[r2SCAN] Ni8Rh3 (C2/m, No. 12): V/N = 12 Å³ per atom
[r2SCAN] ErFeC2 (Amm2): V/N = 12 Å³ per atom
[r2SCAN] TiSnO4 (Cmmm, No. 65): V/N = 11 Å³ per atom
[r2SCAN] ScZr6N8 (Fm-3m, No. 225): V/N = 12 Å³ per atom
[HSE06] Bi3GaS6 (Cmc2_1, No. 36): V/N = 25 Å³ per atom
[r2SCAN] Cs4BaI5 (R-3m, No. 166): V/N = 55 Å³ per atom
[HSE06] LiNiNbO4 (P4_122, No. 91): V/N = 11 Å³ per atom
[r2SCAN] Fe2Ni8Ge (C2/m): V/N = 11 Å³ per atom
[r2SCAN] Ta3GaSi (Cmmm): V/N = 16 Å³ per atom
[r²SCAN+rVV10] Zr4GeTe5 (C2/m): V/N = 27 Å³ per atom
[r2SCAN] TiO2-II (Pbcn): V/N = 10 Å³ per atom; vs observed: TiO2 (P42/mnm): volume 10.41 Å³/atom (diffraction)
[HSE06] sphalerite-type cadmium telluride: V/N = 36 Å³ per atom; vs observed: volume 34.01 Å³/atom (diffraction)
[HSE06] ordered In1.5Ga0.5O3 (Ia-3, No. 206): V/N = 12 Å³ per atom
[r2SCAN] gadolinium disulfide (P2_1/c, No. 14): V/N = 21 Å³ per atom
[r2SCAN] Pd5InP (P4/mmm, No. 123): V/N = 16 Å³ per atom
[r2SCAN] Pd4Au3 (R-3m, No. 166): V/N = 16 Å³ per atom